DFT results

Within r²SCAN-L, Pt2CuAs [#225] is found to have a formation energy per atom of -0.01 eV per atom. B3 MgTe (ε_biax = -3% in the (111) plane) was studied in DD-r²SCANH, where its theoretical Eg equals 3.85 eV. As measured, unstrained MgTe (F-43m) has a band gap of 3.6 eV. Within TM, GeSiC2 [#115] (ε_biax = +2.4% in the (001) plane) is found to have a theoretical smallest direct gap of 1.720 eV. Within GGA-PBEsol, Sc6TeS12 [#148] is found to have an average volume per atom of 20.2 A^3/atom. Within LDA, CaCd2ZnO4 [#74] (remark: doubtful: it includes the strain energy of another functional's geometry) is found to have a formation energy per atom of -1.74 eV per atom. Within PET-MAD-S 1.6+D3(BJ) (machine-learned potential), In4GeSb2Te [#121] is found to have a formation energy per atom of -0.21 eV per atom. Within GGA-PBEsol, VMg3Se4 [#215] is found to have a C44 of 5.52 GPa, a maximum spin magnetic moment on a single atom of 2.306 μB, a Poisson's ratio from the Hill-averaged bulk and shear moduli of 0.360, a longitudinal wave speed cL in a polycrystal of 3.082 km s⁻¹, a transverse sound velocity vt of the polycrystalline aggregate of 1.441 km s⁻¹ and a Debye temperature from elastic wave velocities of 159.4 K. Within GGA-PBEsol, BGa2As2Sb [#156] (remark: doubtful) is found to have a static k value of 14.5. Within SOGGA, Zr3CN [#148] is found to have a DOS within ~0.2 eV of EF of 0.722 states/eV per atom. Within HSE06+D3, TaTe2H [#160] is found to have a theoretical Eg of 1.80 eV. InB5P6 [R3] was studied in GFN1-xTB (tight binding), where its compression modulus equals 126 GPa. SrBi2SnO6 [#146] (at a pressure of 4 GPa) was studied in HSE, where its theoretical Eg equals 4.08 eV.